MACE-MPA-0 (machine-learned potential) gives CsLiTa2O6 in Pmm2, orthorhombic (remark: doubtful: it relaxed to a cell whose proportions differ from the given one's by over 8%) a formation energy of -2.75 eV per atom. MACE-MPA-0 (machine-learned potential) predicts that Hf2ZrSnO8 in Pmm2 has a lowest optical phonon at the zone centre (negative if imaginary) of -84.30 cm⁻¹. PBE+rVV10L gives MnSe in P63/mmc, hexagonal (remark: not the ground state) a volume of 18.6 Å³ per atom. Experimentally, MnSe (P63mc) has a volume of 24.70 Å³/atom (diffraction). PET-MAD-S 1.6+D3(BJ) (machine-learned potential) predicts that Cd2SeTe in F-43m, cubic has a volume of 31.4 Å³ per atom. LDA predicts that NiAs-type NiBi ((11-20) plane strained biaxially by -1.6%) has a density of states within about 0.2 eV of the Fermi level of 0.641 states/eV per atom. HSE06@PBE gives SnSiO4 in P21, monoclinic (under biaxial strain of +1% in the (010) plane, other dimensions fixed) a calculated smallest direct gap of 4.366 eV. HSE06@PBE predicts that ZrSi5C6 in P3m1 has a calculated band gap of 1.46 eV. r2SCAN gives YTi2NbO8 in I-4, tetragonal (remark: doubtful) an electron effective mass of 1.70 electron masses. PBE+U predicts that Eu2Au2Cd in P4/mbm, tetragonal has a lattice constant a of 8.093 Å and a lattice constant c of 4.256 Å. PBE gives Cd4S2SeTe in Pmmm, orthorhombic a formation energy of -0.38 eV per atom. PBE gives GeSi2N4 in P21/m, monoclinic (under uniaxial strain of +2.4% in the [001] direction, other dimensions fixed) a mean distance to the nearest neighbour of 1.771 Å, a shortest distance from Si to its first shell of neighbours of 1.751 Å and a longest distance from Si to its first shell of neighbours of 1.774 Å. PBE gives SrSnNbTiO6 in F-43m, cubic (external pressure of 7.5 GPa) a lattice constant a of 7.904 Å, a density of 5.961 g/cm³, a mean distance to the nearest neighbour of 2.130 Å, a shortest distance from Nb to its first shell of neighbours of 1.991 Å, a longest distance from Nb to its first shell of neighbours of 1.991 Å and a change in volume of -3.929 %. PET-OMat-S (machine-learned potential) gives Ba2CaOsO6 in Fm-3m (-1% biaxial strain in the (111) plane) (remark: not the ground state) a volume of 15.0 Å³ per atom. In the lab, unstrained Ba2CaOsO6 (Fm-3m) shows a volume of 14.60 Å³/atom (diffraction). PBE+rVV10L predicts that WTiCAl in R3m has a density of states within about 0.2 eV of the Fermi level of 0.609 states/eV per atom and a mean Fermi velocity of 3.270 10⁵ m/s. LDA predicts that InAlAsSb in R3m, rhombohedral (remark: doubtful: the gap is so narrow that the bands may be crossed or inverted) has a calculated band gap of 0.10 eV. r2SCAN predicts that an atomically thin sheet of SnBiSbSe4 (remark: doubtful) has an electron affinity of 4.93 eV.